DFT results

orthorhombic Ru$_{2}$PtNi (Cmmm, #65), using the Fe$_{2}$PtNi cell parameters
functional: DFT-LDA
density of states within about 0.2 eV of the Fermi energy: 1.408 states/eV per atom
⟨v$_{F}$⟩: 3.730 10⁵ m/s
maximum local spin moment: 0.000 μ_B

trigonal Co$_{2}$NCl (P3m1, #156)
functional: DFT (r2SCAN)
density of states within about 0.2 eV of the Fermi energy: 0.663 states/eV per atom
⟨v$_{F}$⟩: 1.957 10⁵ m/s
spin polarization near the Fermi level: 41.76 %
maximum local spin moment: 2.056 μ_B

rhombohedral HfTi$_{3}$C$_{3}$N (R3m, #160)
functional: DFT (PBEsol)
density of states within about 0.2 eV of the Fermi energy: 0.178 states/eV per atom

tetragonal TaVS$_{8}$ (P422, #89), using the TaNbS$_{8}$ cell parameters
functional: DFT (PBEsol)
remark: doubtful
density of states within about 0.2 eV of the Fermi energy: 0.333 states/eV per atom
maximum local spin moment: 0.199 μ_B

cubic NbN
functional: MS2
density of states within about 0.2 eV of the Fermi energy: 0.413 states/eV per atom
⟨v$_{F}$⟩: 9.226 10⁵ m/s

tetragonal CaLiNiP$_{2}$ (I-4m2, #119)
functional: DFT (r2SCAN)
density of states within about 0.2 eV of the Fermi energy: 0.252 states/eV per atom

cubic KEuHfWO$_{6}$ (F-43m, #216), under 6 GPa pressure
functional: PW91+U
remark: doubtful
density of states within about 0.2 eV of the Fermi energy: 0.196 states/eV per atom
spin polarization near the Fermi level: 0.86 %

cubic AuCdSb (F-43m, #216), +2.4% [001] uniaxial strain, lateral dimensions fixed
functional: DFT (PBE)
density of states within about 0.2 eV of the Fermi energy: 0.316 states/eV per atom
⟨v$_{F}$⟩: 8.715 10⁵ m/s
strain energy per atom: 3.200 meV per atom
σ (uniaxial, tension positive): 1.895 GPa

tetragonal ordered SnS$_{0.5}$Te$_{0.5}$ (P4/mmm, #123), using the Ge$_{2}$STe cell parameters
functional: DFT (PBEsol)
density of states within about 0.2 eV of the Fermi energy: 0.191 states/eV per atom
⟨v$_{F}$⟩: 5.597 10⁵ m/s

CsCl-type MgSc, uniaxial [110] strain of -2%
functional: rVV10
density of states within about 0.2 eV of the Fermi energy: 1.262 states/eV per atom
⟨v$_{F}$⟩: 2.930 10⁵ m/s

hexagonal CaAgAs (P6$_{3}$/mmc, #194), using the SrAgAs cell parameters
functional: PBE+D3(BJ)
remark: doubtful
density of states within about 0.2 eV of the Fermi energy: 0.019 states/eV per atom

CoPd (P4/mmm)
functional: DFT (r2SCAN)
density of states within about 0.2 eV of the Fermi energy: 0.805 states/eV per atom
⟨v$_{F}$⟩: 4.086 10⁵ m/s
spin polarization near the Fermi level: -68.69 %
maximum local spin moment: 2.207 μ_B
experimental value: CoPd (phase not stated): ordered moment 2 μB (for Co, neutron diffraction)

Mo2Si3C5 (P3m1)
functional: DFT (PBEsol)
density of states within about 0.2 eV of the Fermi energy: 0.341 states/eV per atom

Zr2PtNi (Amm2), +1.5% biaxial strain in the (001) plane
functional: DFT (PBEsol)
density of states within about 0.2 eV of the Fermi energy: 0.690 states/eV per atom
⟨v$_{F}$⟩: 3.297 10⁵ m/s
strain energy per atom: 5.867 meV per atom
avg. in-plane stress (+ = tension): 3.303 GPa

HfTiNb2N4 (Pmm2)
functional: optB88-vdW
density of states within about 0.2 eV of the Fermi energy: 0.449 states/eV per atom

hexagonal VMoSe$_{4}$ (P-6m2, #187)
functional: r2SCAN+rVV10
density of states within about 0.2 eV of the Fermi energy: 0.088 states/eV per atom
spin polarization near the Fermi level: -43.07 %
maximum local spin moment: 1.091 μ_B

cubic CoPt (Pm-3m, #221)
functional: AM05
density of states within about 0.2 eV of the Fermi energy: 1.678 states/eV per atom
spin polarization near the Fermi level: -86.32 %
maximum local spin moment: 1.970 μ_B
experimental value: CoPt (P4/mmm): ordered moment 1.7 μB (for Co, on a powder)

rhombohedral ordered TiTa$_{0.5}$Nb$_{0.5}$N$_{2}$ (R3m, #160), (0001) plane strained biaxially by -0.8%
functional: DFT (r2SCAN)
density of states within about 0.2 eV of the Fermi energy: 0.422 states/eV per atom
strain energy per atom: 1.846 meV per atom
avg. in-plane stress (+ = tension): -3.588 GPa

cubic ordered Ta$_{0.5}$Nb$_{0.5}$Co$_{2}$ (F-43m, #216)
functional: LAK
density of states within about 0.2 eV of the Fermi energy: 1.379 states/eV per atom

Sn3SiGe2 (Imm2), +2% biaxial strain in the (001) plane
functional: DFT (r2SCAN)
remark: doubtful
density of states within about 0.2 eV of the Fermi energy: 0.061 states/eV per atom

hexagonal La$_{8}$Te (P-62m, #189)
functional: rev-vdW-DF2
density of states within about 0.2 eV of the Fermi energy: 1.384 states/eV per atom

orthorhombic TiVSi$_{4}$ (Amm2, #38), (010) plane strained biaxially by -1.2%
functional: DFT (PBE)
remark: doubtful: the k-mesh, or the interpolation on it, may be too coarse
density of states within about 0.2 eV of the Fermi energy: 0.508 states/eV per atom

tetragonal Ta$_{2}$W$_{2}$Mo (I4mm, #107)
functional: PW91
density of states within about 0.2 eV of the Fermi energy: 0.518 states/eV per atom

L10 NiFe (P4/mmm), +1% uniaxial strain along [100]
functional: DFT (PBE)
density of states within about 0.2 eV of the Fermi energy: 0.641 states/eV per atom
⟨v$_{F}$⟩: 4.494 10⁵ m/s
spin polarization near the Fermi level: -48.44 %
maximum local spin moment: 2.656 μ_B
strain energy per atom: 1.016 meV per atom
σ (uniaxial, tension positive): 2.924 GPa
experimental value: unstrained NiFe (alloy, Fm-3m): ordered moment 2.6 μB (for Fe, neutron diffuse scattering)